Experimentally, NaCl (rock salt, Fm-3m) has an electron affinity of 0.5 eV (single crystal, from lowering of Na work function at Na colloids in NaCl, photoconductivity versus photoemission threshold). According to HSEsol, the (110) surface of rock-salt NaCl [Fm-3m] (9.9 Å film) has a CBM depth below vacuum of 1.63 eV.
According to hybrid DFT (HSE06), the (11-20) face of bismuth antimonide (BiSb) [R3m] (11.1 Å thick layer) (remark: doubtful: the step to a band edge, which was taken from another method's bands, may not hold here) has an ionization energy of 4.43 eV.
According to DFT (PBEsol), the (100) face of cadmium zinc sulfide (Cd2ZnS3) [C2] (6.0 Å thick layer) has a specific surface energy of 0.48 J m⁻².
At the DFT (PBE) level, D019 Cd3Mg shows a DOS within ~0.2 eV of EF of 0.323 states/eV per atom.
At the DFT (PBE) level, FeSi-type ruthenium monosilicide(001) surface [P2_13] (9.5 Å thick layer) shows a work function φ of 4.60 eV.
According to DFT (PBE), a 2D sheet of Re3S4Cl [P-1] (2L) has a CBM depth below vacuum of 5.17 eV.
At the revPBE level, a titanium dopant on a scandium site in scandium vanadium carbide (ScVC2) [R-3m] (with 25% titanium) shows a DOS within ~0.4 eV of EF of 0.299 states/eV per atom.
At the DFT-LDA level, a silicon dopant on a phosphorus site (site 1 of 3) in a sheet of germanium phosphide (GeP) (1 in every 18 substituted) (remark: doubtful) shows an energy of substitution of 1.55 eV.
At the DFT-LDA level, Sc2OSSe [P6_3mc] (remark: doubtful: it includes the strain energy of another functional's geometry) shows a formation energy of -2.53 eV/atom.
According to DFT (PBEsol), neutral interstitial sodium in anticotunnite sodium sulfide (24-atom cell, S-rich growth conditions) has an energy of formation of 3.60 eV.
According to DFT (PBEsol), a zinc dopant on a gallium site (site 1 of 3) in gallium aluminum nitride (Ga3AlN4) [Cm] (1 in every 12 substituted) has a lattice parameter a of 11.70 Å, a b-axis length of 3.161 Å, a cell length c of 5.472 Å, an average distance from the dopant site to its 4 nearest neighbors of 1.993 Å and a per-atom volume change ΔV/V0 of 0.203 %.
Measurements on PbS (Fm-3m) find an ionisation energy of 5 eV (photoemission threshold). According to DFT (PBEsol), the (001) face of galena (lead sulfide) [Fm-3m] (11.8 Å thick layer) has an ionization energy of 4.43 eV.
At the DFT (r2SCAN) level, intermetallic Ti2CuAl(110) surface [Pmmm] (9.2 Å thick layer) shows a specific surface energy of 1.89 J m⁻².
At the DFT (r2SCAN) level, titanium vanadium carbide (TiVC2) [P4/mmm] shows a C13 of 136.9 GPa, a C33 of 600.1 GPa, a C44 of 202.0 GPa, a Hill-averaged Poisson ratio of 0.206, an aggregate compressional wave velocity VP of 10.32 km/s and a polycrystalline transverse sound velocity of 6.279 km/s.
At the DFT (PBEsol) level, the (100) surface of Mg3SSe2 [I-4m2] (8.3 Å film) shows an ionization energy of 6.28 eV.
According to DFT (PBEsol), palladium nickel silicide (PdNiSi2) [Pmmn] has a lowest ω_opt(Γ) (< 0 if imaginary) of 96.58 1/cm.
According to DFT (PBE), a neutral antimony antisite on the tellurium site (site 1 of 4) in SnGeSb4Te8 [P-1] (supercell size: 28 atoms, reference: pure elements) (remark: doubtful: it includes the strain energy of another functional's geometry) has an energy of formation of -0.20 eV.
At the PW91 level, a neutral oxygen monovacancy (site 4 of 7) in K3B2Ta2NbO12 [Amm2] (40 atoms per supercell) shows a total spin magnetic moment of the cell of 1.932 μB and a largest local spin magnetic moment μ_spin of 0.616 μB.
At the PET-OMat-S (machine-learned potential) level, CSi3(11-20) surface [P3m1] (6.8 Å thick layer) shows a specific surface energy of 0.73 J m⁻².
According to PBE+D3(BJ), a 2D sheet of hafnium ditelluride (HfTe2) [P-3m1] (3L) has a work function φ of 4.75 eV.
In the lab, TaN (phase not stated) shows a work function of 4.3 eV (film, approximate, gate metal). According to DFT (PBEsol), the (11-20) surface of θ-TaN [P-6m2] (10.2 Å film) has a work function φ of 4.49 eV.
At the DFT-LDA level, a sheet of YBr [P-3m1] (3 layers) shows a work function φ of 4.74 eV.
According to MACE-MPA-0 (machine-learned potential), a neutral O vacancy (site 4 of 4) in Y2TaNbO8 [C2] (24-atom cell, from the pure elements) has an energy of formation of 5.85 eV.
At the DFT (r2SCAN) level, Si2CGe [P3m1] shows a V/N of 15.3 A^3/atom.
According to DFT-LDA, a neutral titanium monovacancy in SnTiS2Te2 [P3m1] (supercell size: 24 atoms, reference: pure elements) has an energy of formation of 4.14 eV.
At the DFT (PBEsol) level, a neutral tellurium antisite on the scandium site in a sheet of ScGeSbTe4 (28 atoms per supercell) shows a work function φ of 4.99 eV.
According to DFT (PBEsol), zincblende indium bismuthide(110) surface (14.5 Å thick layer) (remark: doubtful: it includes the strain energy of another functional's geometry) has a specific surface energy of 0.33 J m⁻².
At the DFT (r2SCAN) level, a neutral mercury monovacancy in Hg2SSe [P-4m2] (supercell size: 32 atoms, reference: pure elements) shows an energy of formation of 2.21 eV.
At the hybrid DFT (HSE06) level, the (010) surface of HfTiO4 [P21/m] (7.3 Å film) shows a CBM depth below vacuum of 3.41 eV.
According to DFT (r2SCAN), Pb5S4Te(11-20) surface [R-3m] (8.6 Å thick layer) has an ionization energy of 4.86 eV.
At the DFT (PBEsol) level, the (100) face of tin lead sulfide (SnPb2S3) [Immm] (8.3 Å thick layer) shows a calculated lowest direct band-gap energy E_dir of 1.087 eV.
Experimentally, C (P63/mmc) has a work function of 4.8 eV (film, 7 layers, Kelvin probe force microscopy in ultra-high vacuum). According to r²SCAN+rVV10, a 2D sheet of carbon (C) [R-3m] (2L) (remark: doubtful) has a work function φ of 4.30 eV.